TaVO5 (tantalum vanadium oxide) in No. 11, (010) slab, 5.6 Å thick film; DFT (PBEsol); theoretical band-gap energy: 2.05 eV
CrF2 (chromium fluoride) in No. 14, (010) slab, 4.6 Å thick film; HSE06 hybrid DFT; theoretical band-gap energy: 2.67 eV
Co-Fe compound CoFe in No. 187; SevenNet-0 (machine-learned potential); cell volume per atom: 11.3 Å³ per atom [measured: CoFe (Pm-3m): volume = 11.66 Å³/atom (diffraction)]
LaYTe6 (lanthanum yttrium telluride) in No. 38, 2D form, 1L; PBE+D3(BJ); electronic density of states near the Fermi level (within about 0.2 eV): 0.225 states/eV per atom